wurtzite-stannite MnCu2SiS4 by SevenNet-l3i5 (machine-learned potential) (remark: without LO-TO splitting) → top zone-centre optical mode 488 1/cm
MgSbO2F (space group P21/m, no. 11), uniaxial [001] strain of +2% by vdW-DF → calculated band-gap energy 3.45 eV
Pt2Co5NiGe4 (space group Fmm2, no. 42) by PBEsol → formation energy -0.19 eV/atom
Ba3CaSe4 (space group Cmmm, no. 65) by PET-OMat-S+D3(BJ) (machine-learned potential) → bulk modulus B_0 41 GPa
gamma′-Ni3Al (space group Pm-3m, no. 221), (110) biaxial strain, ε = +2.4% by PBEsol → mean atomic volume 11.3 Å³ per atom
Pb4Cd2Se5Te (space group P-3m1, no. 164), (0001) biaxial strain, ε = -0.75% by r2SCAN → ΔE vs. the undeformed cell 0.820 meV per atom, ⟨σ_∥⟩ (tension positive) -0.629 GPa
Cd4MgSeTe4 (space group R3m, no. 160) by HSE06 → mean atomic volume 33.7 Å³ per atom
chalcopyrite MgSiAs2 (space group I-42d, no. 122), (001) biaxial strain, ε = +1.5% by r²SCAN+D3(BJ) → calculated lowest direct band-gap energy E_dir 1.343 eV [expt.: unstrained MgSiAs2 (I-42d): optical gap = 1.83 eV (at an unstated temperature)]